| Crystal | Space group | System | Functional | Remark | Result | experiment |
|---|---|---|---|---|---|---|
| B4 Cr3(100) slab | Immm | film thickness 4.4 Å | DFT (PBE) | doubtful | mean nearest-neighbor separation 1.901 Å; slab thickness between the outermost nuclei 3.142 Å; closest atom–atom distance 1.704 Å | - |
| Bi2 Mn1 Te4 | R3̄m | - | PET-OMat-S+D3(BJ) (machine-learned potential) | not the ground state | volume per atom 31 Å³/atom | volume 31.69 Å³/atom (diffraction) |
| Ge3 S1 Se1 Te1 | Cm | - | DFT (PBEsol) | - | calculated lowest direct bandgap 0.318 eV | - |
| gallium(II) sulfide | R3̄m | 2D form, layer count 2 | PBEsol+D3(BJ) | - | CBM depth below vacuum 4.1 eV | - |
| C1 Ge4 Si4 Sn1 | Cm | - | DFT (PBE) | - | mean interatomic distance between germanium and its 4 nearest neighbouring atoms 2.465 Å; mean interatomic distance between carbon and its 4 nearest neighbouring atoms 2.038 Å | - |
| Ti3CN2 | I4/mmm | (001) surface, 19.1 Å film | r2SCAN+rVV10 | - | work function Φ 3.0 eV | - |
| C2 Nb1 Ti1(112̄0) slab | R3̄m | film thickness 6.2 Å | DFT (PBE) | doubtful: it includes the strain energy of another functional's geometry | surface energy per unit area 3.4 J m⁻² | - |
| S3 Se1 Zn4 | P3m1 | neutral vacancy on the S sublattice (site 1 of 3), 32 atoms per supercell | PBEsol+D3 | - | calculated maximum gap around the Fermi energy 1.224 eV; calculated energy of the lowest unoccupied state relative to the highest occupied state 1.224 eV | - |
| MgCdZn4O6 | Pmm2 | Ga substituting for Zn (site 2 of 2), 1 in 8 | DFT (PBEsol) | - | substitution energy E_sub -0.7 eV | - |
| Mo1 Nb1 S4 | P6̄m2 | at a (0001) biaxial strain of +3% | DFT (PBE) | doubtful | mean density of states in a window of roughly ±0.4 eV centred on E_F 0.373 states/eV per atom | - |
| N5 Nb4(001) slab | I4/m | film thickness 6.4 Å | DFT (PBE) | - | mean nearest-neighbor separation 2.063 Å; slab thickness between the outermost nuclei 4.763 Å; closest atom–atom distance 1.995 Å | - |
| monoclinic tungsten trioxide | P2₁/c | neutral vacancy on the O sublattice (site 2 of 6), 32 atoms per supercell | DFT (PBE) | doubtful | net spin magnetisation per cell 0.431 μB; largest local magnetic moment (spin contribution) 0.107 μB | - |